Calculated properties

With vdW-DF3-opt2, we obtain for marcasite-type OsSb$_2$ a ΔH$_f$ of 0.03 eV/atom. As measured, OsSb2 (Pnnm) has a formation enthalpy of -22.2 kJ/mol (powder, high-temperature direct synthesis calorimetry).

Calculations on Sr2Pd15Au2 (R-3m) with r2SCAN yield an Au quadrupolar coupling constant C$_Q$ (absolute value) of 113 MHz and a highest Au NQR frequency of 56.4 MHz.

Calculations on Os-189 Mossbauer data on Ca$_3$O$_6$Os (#14) with r2SCAN yield an Os Mössbauer quadrupole coupling constant e²qQ of -16.41 mm/s, a main component V$_{zz}$ of the EFG tensor at Os of -23.0 ×10²¹ V/m² and an EFG asymmetry parameter η at the Os site of 0.17.

With r2SCAN, we obtain for Au$_4$In$_5$Sr$_2$ (#71) an Au quadrupolar coupling constant C$_Q$ (absolute value) of 173 MHz and a highest Au NQR frequency of 87.0 MHz.

Calculations on In2(HPO3)3 (P63/m) (at 300 K) with r2SCAN yield a lattice heat conductivity of 2.3 W m⁻¹ K⁻¹, a lattice contribution to thermal conductivity in the isotopically pure limit of 2.3 W m⁻¹ K⁻¹, a lattice thermal conductivity at a grain size of 100 nm of 1.7 W m⁻¹ K⁻¹, a lattice thermal diffusivity of 1.3 mm²/s and a C$_v$-weighted anharmonic phonon linewidth as % of frequency of 3.4.

With r2SCAN, we obtain for Au-197 Mossbauer data on AuPdSn$_2$Sr (#129) a ΔE$_Q$(Au) of -0.46 mm/s, a main component V$_{zz}$ of the EFG tensor at Au of -4.32 ×10²¹ V/m² and an EFG asymmetry parameter η at the Au site of 0.00.

Calculations on Os$_3$Th$_7$ (#186) with r2SCAN yield a main component V$_{zz}$ of the EFG tensor at Os of 22.4 ×10²¹ V/m², an EFG asymmetry parameter η at the Os site of 0.90, an Os quadrupolar coupling constant C$_Q$ (absolute value) of 467 MHz and a highest Os NQR frequency of 263 MHz.

Calculations on holes in CaAu2O4 (I41/a) with HSE06 + SOC yield a thermopower S with 1e+18 carriers/cm³ at 600 K of 763 μV K⁻¹, a thermopower S with 1e+19 carriers/cm³ at 600 K of 565 μV K⁻¹, a thermopower S with 1e+20 carriers/cm³ at 600 K of 369 μV K⁻¹ and a thermopower S with 1e+21 carriers/cm³ at 600 K of 192 μV K⁻¹.

With r²SCAN + SOC, we obtain for AuMnPd$_6$ (#123) an orbital moment of Mn for c-axis magnetisation of 0.015 μ_B and a Mn orbital moment for magnetization along the a axis of 0.015 μ_B.

With HSE06, we obtain for AgBr$_8$Na$_6$ (#225) a calculated VBM–CBM gap of 0.34 eV.

With r²SCAN+rVV10, we obtain for C$_2$H$_3$K$_2$O$_5$P (#14) (T = 300 K) a C$_v$-weighted anharmonic phonon linewidth as % of frequency of 3.8.

Calculations on Mo on Hf's site in HfO2 (Pca21) (in the growth that favours it most) with r²SCAN with HSE06 band edges yield a defect formation energy of the +2 charge state for E$_F$ at the valence band edge of -4.20 eV, a defect formation energy of the +1 charge state for E$_F$ at the valence band edge of -1.85 eV, a defect formation energy of the 0 charge state for E$_F$ at the valence band edge of 0.83 eV, a defect formation energy of the -1 charge state for E$_F$ at the valence band edge of 4.81 eV, a defect formation energy of the -2 charge state for E$_F$ at the valence band edge of 9.99 eV and a defect formation energy of the -3 charge state for E$_F$ at the valence band edge of 15.25 eV.

Calculations on CFeGaY$_2$ (#123) with r²SCAN + SOC yield a Fe orbital moment for magnetization along the b axis of 0.031 μ_B.

Calculations on P63/mmc Ti2AlN(0001) on Fd-3m ZnAl2O4(111) with r²SCAN+rVV10 yield an interface dipole of 0.71 eV.

Calculations on LaFe4Ga8 (I4/mmm) with r²SCAN + SOC yield an anisotropy constant K of 0.50 MJ/m³ and an E$_{MAE}$ of 0.16 meV per magnetic atom.

Calculations on Tl2TbBiSe4 (P2/m) with r²SCAN+rVV10 (remark: 4f levels left out) yield a calculated E$_g$^SOC of 0.13 eV and a calculated smallest same-k valence-to-conduction gap with SOC of 0.69 eV.

With r²SCAN+rVV10 shifted to the HSE06 gap, we obtain for K$_2$P$_3$ (#70) an absorption coefficient at 589 nm from direct transitions of 25 per μm.

With r²SCAN with HSE06 band edges, we obtain for a substitutional vanadium impurity at the Zn site in OZn (#186) (Wyck. 2b, frac. coords. 1/3 2/3 0.83) (remark: further charges may be stable) a zero-phonon line for electron capture in charge state +3 of 1.30 eV and a classical NMP barrier (e⁻ capture, initial charge state +3) of 0.04 eV.

Calculations on CuF$_6$Sr (#166) with HSE06 yield a maximum absolute site-projected moment within Cu spheres of 0.65 μ_B.

Calculations on CrF$_8$Na$_2$ (#12) with r2SCAN yield a hole effective mass at 2 degrees from the crystallographic c direction of 22 mₑ.

With r2SCAN, we obtain for HfO$_8$S$_2$ (#62) (T = 300 K) a κ$_L$ along b in a single 100 nm grain of 1.6 W m⁻¹ K⁻¹.

Calculations on WMoSeS3 (P3m1) with r²SCAN+rVV10 shifted to the HSE06 gap yield an absorption coefficient at 589 nm from direct transitions of 5.4 per μm.

With r2SCAN, we obtain for a strontium monosilicide contact to c-BN (110) an interfacial energy γ of 3.04 J/m^2.

Calculations on B$_7$WY$_3$ (#63) with HSE06 + SOC yield a S$_a$ (undoped, 300 K) of -37 μV K⁻¹, a Seebeck coefficient along b at zero doping and T = 600 K of -10 μV K⁻¹ and a Seebeck coefficient along b at zero doping and T = 900 K of -12 μV K⁻¹.

With r²SCAN + SOC, we obtain for AgCrSe2 (P-3m1) an orbital moment of Cr for c-axis magnetisation of -0.001 μ_B, an orbital moment of Se for c-axis magnetisation of 0.005 μ_B, a Cr orbital moment for magnetization along the a axis of -0.005 μ_B and a Se orbital moment for magnetization along the a axis of 0.004 μ_B.

Calculations on W7MoSe16 (P-6m2) with HSE06 + SOC yield an intrinsic carrier density at 600 K of 1.5e+14 per cm³.

Calculations on SrTiIrO6 (P312) with r²SCAN + SOC yield an orbital magnetic moment of iridium with spins along [−0.14 0 1] of -0.028 μ_B, an orbital magnetic moment of oxygen with spins along [−0.14 0 1] of 0.014 μ_B, an orbital magnetic moment of iridium with spins along [1 0 0.13] of -0.018 μ_B and an orbital magnetic moment of oxygen with spins along [1 0 0.13] of 0.011 μ_B.

With r²SCAN+rVV10, we obtain for Hg$_3$In$_2$S$_6$ (#146) a main component V$_{zz}$ of the EFG tensor at Hg of -19.8 ×10²¹ V/m², an EFG asymmetry parameter η at the Hg site of 0.41, a Hg quadrupolar coupling constant C$_Q$ (absolute value) of 185 MHz and a highest Hg NQR frequency of 95.2 MHz.

Calculations on a substitutional Co impurity at the Sb site in weberite-type Ca$_2$O$_7$Sb$_2$ (4d (0.25, 0.25, 0.75), growth limit minimizing the defect's ΔH$_f$) with r²SCAN with HSE06 band edges (remark: further charges may be stable) yield a defect formation energy E^f for a mid-gap Fermi level of 1.37 eV.

Calculations on Cr$_3$CuO$_8$ (#12) with r²SCAN+U shifted to the HSE06 gap yield a calculated E$_{onset}$ − E$_g$ of 0.30 eV, a photon energy hν at the 10 per micron onset of direct absorption of 1.17 eV, an absorption coefficient at 589 nm from direct transitions of 15 per μm and an ideal solar cell efficiency for a 0.5 μm thick absorber with direct absorption only of 18.8 %.

Calculations on CoMnRh$_6$ (#123) with r²SCAN + SOC yield an anisotropy constant K of -0.66 MJ/m³ and an E$_{MAE}$ of -0.22 meV per magnetic atom.

With r²SCAN+rVV10, we obtain for F$_6$Hg$_3$SnTe$_2$ (#164) a main component V$_{zz}$ of the EFG tensor at Hg of -63.7 ×10²¹ V/m², an EFG asymmetry parameter η at the Hg site of 0.25, a Hg quadrupolar coupling constant C$_Q$ (absolute value) of 596 MHz and a highest Hg NQR frequency of 301 MHz.